Calculated properties

- BrHg in #139, uniaxially strained by +0.8% along [100]: rev-vdW-DF2 atomic volume 30.6 Å³ per atom [lab value: unstrained BrHg (I4/mmm): volume 30.00 Å³/atom (diffraction)]
- GeSiS4 in I-4: MACE-MPA-0 (machine-learned potential) atomic volume 24.3 Å³ per atom
- Hf2NbO8V in #35, uniaxially strained by -3% along [100]: PET-OMat-S (machine-learned potential) atomic volume 12.0 Å³ per atom
- CGeSnTi in #25, (001)-plane biaxial strain: -1%: GGA-PBE atomic volume 19.5 Å³ per atom
- Ga2N5Sc3 in #12, (001)-plane biaxial strain: -2.25%: GGA-PBEsol atomic volume 10.3 Å³ per atom
- schiavinatoite (BNbO4): GGA-PBEsol atomic volume 8.8 Å³ per atom [lab value: volume 8.81 Å³/atom (diffraction)]
- NbPb2Si2Ti3 in #47, external pressure of 16 GPa: PET-OMat-S (machine-learned potential) atomic volume 16.4 Å³ per atom
- Sn2SSe in Pmn21, +2% biaxial strain in the (010) plane: DFT-LDA atomic volume 25.0 Å³ per atom